Simulation summary

Crystal & Symmetry & System & Method & Result & experiment \\
\hline
VOTe & Pmn2$_1$ & - & DFT (PBEsol) & near-Fermi-level density of states (DOS, window half-width ≈ 0.2 eV) 0.625 states/eV per atom; spin polarization near E$_F$ 44.31 %; highest spin magnetic moment among all atomic sites 1.671 Bohr magnetons & - \\
monoclinic HfO2 & P21/c & +2.4% biaxial strain in the (001) plane & DFT (PBE) & calculated E$_g$^dir 4.187 eV & unstrained HfO2 (monoclinic, P21/c): smallest direct gap = 5.61 eV (powder, 300 K, diffuse reflectance) \\
Cu$_2$WS$_4$ & - & 2D sheet, +2% biaxial strain in its plane & DFT (PBEsol) & ionisation energy 5.7 eV & - \\
MnFe$_2$Pt$_4$Ni$_5$ & Pmm2 & +3% uniaxial strain along [100] & DFT (PBEsol) & lattice parameter a 3.773 Å; length of lattice vector b 3.646 Å; c 10.94 Å; density 13.69 g cm⁻³; mean nearest-neighbour (NN) spacing 2.528 Å; shortest Ni nearest-neighbour distance 2.414 Å & - \\